Simulation summary

With DFT-PBEsol, we obtain for cooperite (platinum monosulfide) a volume per atom of 18.3 Å³/atom. In the lab, PtS (P42/mmc) shows a volume of 18.36 Å³/atom (diffraction).

Calculations on CdGeN2 [I-42d] (+0.8% biaxial strain in the (001) plane) with DFT-PBEsol yield a volume per atom of 13.1 Å³/atom.